Simulation summary

tellurobismuthite (Bi2Te3) / PBE0 / volume 36.4 Å³ per atom; vs experiment: volume 33.87 Å³/atom (diffraction)
layered perovskite La2Ti2O7 in P2_1, no. 4 / RPBE / volume 13.6 Å³ per atom; vs experiment: volume 12.65 Å³/atom (diffraction)
LuNi in Pnma / revPBE+D3 / volume 18.0 Å³ per atom
C15 ScIr2 in Fd-3m, no. 227 / PBE0 / volume 16.5 Å³ per atom; vs experiment: volume 16.53 Å³/atom (diffraction)
kesterite Cu2ZnGeS4 / r2SCAN+D4 / volume 18.3 Å³ per atom
zincblende AlP / vdW-DF-cx / volume 20.6 Å³ per atom
inverse perovskite LiBaF3 / DFT (r2SCAN) / volume 12.6 Å³ per atom
orthorhombic ZnSb in Pbca, no. 61 / r2SCAN-L / volume 24.0 Å³ per atom; vs experiment: volume 24.41 Å³/atom (diffraction)
orthorhombic ZnAs in Pbca, no. 61 / HSE06+D3 / volume 18.7 Å³ per atom; vs experiment: volume 19.46 Å³/atom (100 K, diffraction)
chalcopyrite CuGaS2 in I-42d / vdW-DF-cx / volume 18.5 Å³ per atom; vs experiment: volume 18.72 Å³/atom (diffraction)
cubic NdIr2 in Fd-3m, no. 227 / rev-vdW-DF2 / volume 18.6 Å³ per atom; vs experiment: volume 18.33 Å³/atom (diffraction)
Tl4CdI6 in P4/mnc / revPBE (remark: it relaxed far from the starting structure) / volume 48.0 Å³ per atom; vs experiment: volume 37.16 Å³/atom (293 K, diffraction)
monoclinic Ba2ZnV2O8 in P2_1/c, no. 14 / vdW-DF-cx / volume 14.9 Å³ per atom; vs experiment: volume 15.12 Å³/atom (diffraction)
triclinic Na2Be4(B2O5)(BO3)2 in P1, no. 1 / optB86b-vdW / volume 9.7 Å³ per atom
Rb2AgVS4 in Fddd / r2SCAN+D3 / volume 27.4 Å³ per atom; vs experiment: volume 28.16 Å³/atom (diffraction)
Ta2AlC MAX phase / r2SCAN, at 300 K with vibrations / volume 14.4 Å³ per atom
langbeinite-type Tl2Cd2(SO4)3 / SCAN / volume 14.7 Å³ per atom; vs experiment: volume 14.69 Å³/atom (diffraction)
monoclinic AuCl3 in P2_1/c, no. 14 / MS2 / volume 29.6 Å³ per atom; vs experiment: volume 26.81 Å³/atom (diffraction)
CuHg(SeO3)2 in P21/c / r2SCAN0 / volume 14.6 Å³ per atom; vs experiment: volume 14.51 Å³/atom (293 K, diffraction)
Fe2As in P4/nmm / DFT (r2SCAN) / volume 14.0 Å³ per atom; vs experiment: volume 13.10 Å³/atom (diffraction)
CrSi in P213 / B3LYP / volume 13.0 Å³ per atom; vs experiment: volume 12.33 Å³/atom (diffraction)
rhombohedral perovskite CsGeBr3 / revTPSS / volume 36.6 Å³ per atom
Tl-2212 (Tl2Ba2CaCu2O8) / vdW-DF2 / volume 16.1 Å³ per atom; vs experiment: volume 14.52 Å³/atom (diffraction)
orthorhombic BaMnF4 in Cmc2_1, no. 36 / MS2 / volume 15.9 Å³ per atom; vs experiment: volume 16.13 Å³/atom (296 K, diffraction)
ZrSiO4 in I41/amd / PBE0 / volume 10.9 Å³ per atom; vs experiment: volume 10.86 Å³/atom (diffraction)
Tm2CdS4 in Fd-3m / SCAN / volume 24.2 Å³ per atom
hexagonal Gd5Si3 in P6_3/mcm, no. 193 / r2SCAN0 / volume 25.7 Å³ per atom; vs experiment: volume 25.19 Å³/atom (diffraction)
orthorhombic SrSn2Se4 in Fdd2, no. 43 / r2SCAN+D4 (remark: it relaxed far from the starting structure) / volume 30.5 Å³ per atom; vs experiment: volume 28.99 Å³/atom (293 K, diffraction)
orthorhombic BiTaO4 in Pnna, no. 52 / LAK / volume 14.2 Å³ per atom; vs experiment: volume 13.72 Å³/atom (diffraction)
triclinic K2Mo2O7 in P-1, no. 2 / DFT (PBE) / volume 17.1 Å³ per atom; vs experiment: volume 15.79 Å³/atom (diffraction)
α-KHF2 / PET-OMat (a learned potential that was trained on PBE), at its own relaxed structure and not DFT's / volume 14.2 Å³ per atom; vs experiment: volume 13.68 Å³/atom (diffraction)
stannite-type Cu2ZnGeSe4 / optB86b-vdW / volume 22.1 Å³ per atom; vs experiment: volume 21.73 Å³/atom (diffraction)